Simulation summary

Q: What does r²SCAN give for LiMgHg (space group P63/mmc, no. 194)?
A: The V/N is 18.8 Å³ per atom.

Task: estimate the isotropic Eliashberg theory in PBEsol result for GaBr (space group P-3m1, no. 164).
Answer: superconducting transition temperature from isotropic Eliashberg theory 1.5 K

Task: estimate the r²SCAN result for CsZn4As3 (space group P4/mmm).
Answer: V/N 23.3 Å³ per atom
Experimentally, CsZn4As3 (P4/mmm) has a volume of 23.08 Å³/atom (200 K, diffraction).

Q: What does GGA-PBEsol give for Li2MgZn (space group F-43m, no. 216)?
A: The D_calc is 2.55 g cm⁻³ and the D(E_F) is 0.37 per eV per atom.